Simulation summary

With revTPSS, we obtain for B20 FeGe a formation energy of -0.2 eV/atom. Experimentally, BiTeCl (P63mc) has a formation enthalpy of -165 kJ/mol, or -0.571 eV per atom (give or take 0.023, at 298 K, from vapour pressures). With r²SCAN+rVV10, corrected for spin-orbit coupling, we obtain for BiTeCl (P6_3mc) a formation energy of -0.6 eV/atom. Calculations on TiRh3 (Pm-3m) with revPBE+D3 yield a formation energy of -0.7 eV/atom. As measured, SrCl2 (Fm-3m) has a formation enthalpy of -828.4 kJ/mol (298 K). Calculations on cubic SrCl2 with rVV10 yield a formation energy of -2.7 eV/atom. With r²SCAN+rVV10, we obtain for Eu2O2(SO4) (C2/c) a formation energy of -2.6 eV/atom. As measured, TaCl5 (C2/m) has a formation enthalpy of -859 kJ/mol (monoclinic, 298 K). With r²SCAN+D3, we obtain for TaCl5 (C2/m) a formation energy of -1.6 eV/atom. Experiment gives OsSe2 (Pa-3) a formation enthalpy of -136 kJ/mol (powder, 298 K, torsion effusion decomposition pressures). Calculations on pyrite-type OsSe2 with BEEF-vdW yield a formation energy of -0.1 eV/atom. With PBE, we obtain for defect chalcopyrite ZnGa2Se4 a formation energy of -0.6 eV/atom.